a learned potential, on a structure that the potential relaxed and DFT didn't predicts that cubic Cs2PbW3O12 [P4_332, cubic] has a volume by a learned potential, on a structure that it relaxed and DFT didn't of 15.64 Å³ per atom, a formation energy by a learned potential, on a structure that it relaxed and DFT didn't of -2.080 eV per atom and an energy above rivals by a learned potential, on a structure that it relaxed and DFT didn't of 26 meV per atom. a learned potential, on a structure that the potential relaxed and DFT didn't predicts that rhombohedral MgTiO2 [R3m, rhombohedral] has a volume by a learned potential, on a structure that it relaxed and DFT didn't of 9.32 Å³ per atom, a formation energy by a learned potential, on a structure that it relaxed and DFT didn't of -2.836 eV per atom and an energy above rivals by a learned potential, on a structure that it relaxed and DFT didn't of 106 meV per atom. a learned potential, on a structure that the potential relaxed and DFT didn't predicts that tetragonal BaTi4Tc6Ge2 [P4/mmm, tetragonal] has a volume by a learned potential, on a structure that it relaxed and DFT didn't of 17.39 Å³ per atom, a formation energy by a learned potential, on a structure that it relaxed and DFT didn't of -0.283 eV per atom and an energy above rivals by a learned potential, on a structure that it relaxed and DFT didn't of 233 meV per atom. a learned potential, on a structure that the potential relaxed and DFT didn't gives Pt3Ga2 [Pnma] a volume by a learned potential, on a structure that it relaxed and DFT didn't of 15.92 Å³ per atom, a formation energy by a learned potential, on a structure that it relaxed and DFT didn't of -0.574 eV per atom and an energy above rivals by a learned potential, on a structure that it relaxed and DFT didn't of 62 meV per atom. a learned potential, on a structure that the potential relaxed and DFT didn't gives Mo2PdN [P63/mmc] a volume by a learned potential, on a structure that it relaxed and DFT didn't of 12.54 Å³ per atom, a formation energy by a learned potential, on a structure that it relaxed and DFT didn't of -0.171 eV per atom and an energy above rivals by a learned potential, on a structure that it relaxed and DFT didn't of 135 meV per atom. a learned potential, on a structure that the potential relaxed and DFT didn't predicts that cubic Ta3Ru8Al3Sn2 [Pm-3m, cubic] has a volume by a learned potential, on a structure that it relaxed and DFT didn't of 14.77 Å³ per atom, a formation energy by a learned potential, on a structure that it relaxed and DFT didn't of -0.622 eV per atom and an energy above rivals by a learned potential, on a structure that it relaxed and DFT didn't of 11 meV per atom. a learned potential, on a structure that the potential relaxed and DFT didn't gives hexagonal MnB2 [P6_3/mmc, hexagonal] a volume by a learned potential, on a structure that it relaxed and DFT didn't of 7.73 Å³ per atom, a formation energy by a learned potential, on a structure that it relaxed and DFT didn't of -0.273 eV per atom and an energy above rivals by a learned potential, on a structure that it relaxed and DFT didn't of 42 meV per atom. As measured, MnB2 (P6/mmm) has a volume of 7.93 Å³/atom (diffraction) and a formation enthalpy of -94.14 kJ/mol (298 K). a learned potential, on a structure that the potential relaxed and DFT didn't predicts that cubic NiHg3 [Pm-3m, cubic] has a volume by a learned potential, on a structure that it relaxed and DFT didn't of 17.79 Å³ per atom, a formation energy by a learned potential, on a structure that it relaxed and DFT didn't of 0.132 eV per atom and an energy above rivals by a learned potential, on a structure that it relaxed and DFT didn't of 189 meV per atom. a learned potential, on a structure that the potential relaxed and DFT didn't gives cubic Zr3Ni6Al2 [Im-3m, cubic] a volume by a learned potential, on a structure that it relaxed and DFT didn't of 14.13 Å³ per atom, a formation energy by a learned potential, on a structure that it relaxed and DFT didn't of -0.569 eV per atom and an energy above rivals by a learned potential, on a structure that it relaxed and DFT didn't of 17 meV per atom. a learned potential, on a structure that the potential relaxed and DFT didn't predicts that triclinic PbAl2O4 [P1, triclinic] has a volume by a learned potential, on a structure that it relaxed and DFT didn't of 14.72 Å³ per atom, a formation energy by a learned potential, on a structure that it relaxed and DFT didn't of -2.734 eV per atom and an energy above rivals by a learned potential, on a structure that it relaxed and DFT didn't of 85 meV per atom. Experimentally, it has a volume of 14.14 Å³/atom (diffraction). a learned potential, on a structure that the potential relaxed and DFT didn't predicts that orthorhombic TiNbTe4 [Cmcm, orthorhombic] has a volume by a learned potential, on a structure that it relaxed and DFT didn't of 26.38 Å³ per atom, a formation energy by a learned potential, on a structure that it relaxed and DFT didn't of -0.630 eV per atom and an energy above rivals by a learned potential, on a structure that it relaxed and DFT didn't of 48 meV per atom. a learned potential, on a structure that the potential relaxed and DFT didn't gives orthorhombic Y3SiN [Cmcm, orthorhombic] a volume by a learned potential, on a structure that it relaxed and DFT didn't of 20.57 Å³ per atom, a formation energy by a learned potential, on a structure that it relaxed and DFT didn't of -1.098 eV per atom and an energy above rivals by a learned potential, on a structure that it relaxed and DFT didn't of 94 meV per atom. a learned potential, on a structure that the potential relaxed and DFT didn't gives rhombohedral Er3Zn4Si4 [R-3m, rhombohedral] a volume by a learned potential, on a structure that it relaxed and DFT didn't of 18.75 Å³ per atom, a formation energy by a learned potential, on a structure that it relaxed and DFT didn't of -0.450 eV per atom and an energy above rivals by a learned potential, on a structure that it relaxed and DFT didn't of 63 meV per atom. a learned potential, on a structure that the potential relaxed and DFT didn't predicts that orthorhombic NaBa2BO4 [Pmn2_1, orthorhombic] has a volume by a learned potential, on a structure that it relaxed and DFT didn't of 17.19 Å³ per atom, a formation energy by a learned potential, on a structure that it relaxed and DFT didn't of -2.730 eV per atom and an energy above rivals by a learned potential, on a structure that it relaxed and DFT didn't of 124 meV per atom. a learned potential, on a structure that the potential relaxed and DFT didn't gives Li11CoO24 [C2/m] a volume by a learned potential, on a structure that it relaxed and DFT didn't of 8.72 Å³ per atom, a formation energy by a learned potential, on a structure that it relaxed and DFT didn't of -1.000 eV per atom and an energy above rivals by a learned potential, on a structure that it relaxed and DFT didn't of 133 meV per atom. a learned potential, on a structure that the potential relaxed and DFT didn't gives tetragonal Ta6NbPdSe [P4/nmm, tetragonal] a volume by a learned potential, on a structure that it relaxed and DFT didn't of 17.83 Å³ per atom, a formation energy by a learned potential, on a structure that it relaxed and DFT didn't of -0.273 eV per atom and an energy above rivals by a learned potential, on a structure that it relaxed and DFT didn't of 29 meV per atom. a learned potential, on a structure that the potential relaxed and DFT didn't predicts that orthorhombic Ba2Sc2O5 [Cmcm, orthorhombic] has a volume by a learned potential, on a structure that it relaxed and DFT didn't of 16.12 Å³ per atom, a formation energy by a learned potential, on a structure that it relaxed and DFT didn't of -3.488 eV per atom and an energy above rivals by a learned potential, on a structure that it relaxed and DFT didn't of 60 meV per atom. a learned potential, on a structure that the potential relaxed and DFT didn't gives rhombohedral Hf9Ge2C8 [R-3m, rhombohedral] a volume by a learned potential, on a structure that it relaxed and DFT didn't of 13.55 Å³ per atom, a formation energy by a learned potential, on a structure that it relaxed and DFT didn't of -0.970 eV per atom and an energy above rivals by a learned potential, on a structure that it relaxed and DFT didn't of 55 meV per atom. a learned potential, on a structure that the potential relaxed and DFT didn't predicts that trigonal Ta9C6Sb2 [P-31m, trigonal] has a volume by a learned potential, on a structure that it relaxed and DFT didn't of 14.41 Å³ per atom, a formation energy by a learned potential, on a structure that it relaxed and DFT didn't of -0.439 eV per atom and an energy above rivals by a learned potential, on a structure that it relaxed and DFT didn't of 225 meV per atom. a learned potential, on a structure that the potential relaxed and DFT didn't predicts that tetragonal Pd2CdBi [P4/mmm, tetragonal] has a volume by a learned potential, on a structure that it relaxed and DFT didn't of 18.36 Å³ per atom, a formation energy by a learned potential, on a structure that it relaxed and DFT didn't of -0.338 eV per atom and an energy above rivals by a learned potential, on a structure that it relaxed and DFT didn't of 68 meV per atom. a learned potential, on a structure that the potential relaxed and DFT didn't gives TaW3Si2 [P-62m] a volume by a learned potential, on a structure that it relaxed and DFT didn't of 14.85 Å³ per atom, a formation energy by a learned potential, on a structure that it relaxed and DFT didn't of -0.220 eV per atom and an energy above rivals by a learned potential, on a structure that it relaxed and DFT didn't of 72 meV per atom. a learned potential, on a structure that the potential relaxed and DFT didn't predicts that Ba2Sr3Ni2Sc4Si2O10 [I4/mmm] has a volume by a learned potential, on a structure that it relaxed and DFT didn't of 15.23 Å³ per atom, a formation energy by a learned potential, on a structure that it relaxed and DFT didn't of -2.907 eV per atom and an energy above rivals by a learned potential, on a structure that it relaxed and DFT didn't of 28 meV per atom. a learned potential, on a structure that the potential relaxed and DFT didn't gives trigonal LuAuZr2N4 [P-3m1, trigonal] a volume by a learned potential, on a structure that it relaxed and DFT didn't of 13.59 Å³ per atom, a formation energy by a learned potential, on a structure that it relaxed and DFT didn't of -1.404 eV per atom and an energy above rivals by a learned potential, on a structure that it relaxed and DFT didn't of 114 meV per atom. a learned potential, on a structure that the potential relaxed and DFT didn't gives orthorhombic LaY2W2N7 [Cmc2_1, orthorhombic] a volume by a learned potential, on a structure that it relaxed and DFT didn't of 13.10 Å³ per atom, a formation energy by a learned potential, on a structure that it relaxed and DFT didn't of -1.161 eV per atom and an energy above rivals by a learned potential, on a structure that it relaxed and DFT didn't of 24 meV per atom.